DFT results

cubic Ba2BiTaO6 (No. 225)
functional: PW91
computed E_gap: 2.76 eV
measured: Ba2BiTaO6 (R-3): band gap = 3.2 eV (film, 40 nm, optical absorption)

Cu3Au-type PaIr3, (001) in-plane biaxial strain of -2.4%
functional: r2SCAN+SOC
DOS near EF (about ±0.2 eV): 0.432 states/eV per atom
average electron speed at the Fermi level: 6.329 10⁵ m/s
E_strained − E_unstrained: 30.13 meV per atom
mean biaxial stress (tension positive): -12.54 GPa

GeTe, sheet
functional: PBE
IP: 4.24 eV

cubic GaSe (No. 225)
functional: PBE
DOS near EF (about ±0.2 eV): 0.434 states/eV per atom

hexagonal CoSc2SnO6 (No. 187)
functional: PBEsol
mean atomic volume: 11.9 Å3/atom

1T-SnSSe, (0001) in-plane biaxial strain of -2.4%
functional: PBE+D3(BJ)
computed minimum direct band gap: 1.375 eV

rhombohedral CuIn (No. 166)
functional: PBE
mean atomic volume: 18.5 Å3/atom

rhombohedral Bi3AlO6 (No. 146), (0001) in-plane biaxial strain of -1.5%
functional: PBE0@PBE
computed minimum direct band gap: 4.350 eV

WMoO4 (P2/c), on the lattice of WTiO4
functional: PBEsol
computed E_gap: 0.00 eV

trigonal AuCu5Sn6 (No. 164), (10-10) in-plane biaxial strain of -1.5%
functional: PET-OMat-S (machine-learned potential)
E_strained − E_unstrained: 3.036 meV per atom
mean biaxial stress (tension positive): -1.525 GPa

ZrHfO4 (P-4m2), at 9 GPa
functional: HSE06@PBE
computed E_gap: 6.27 eV

rhombohedral AgSbS2 (No. 160)
functional: PBEsol
wavenumber of the lowest-lying optical phonon at the Brillouin zone centre (negative if imaginary): 32.35 cm^-1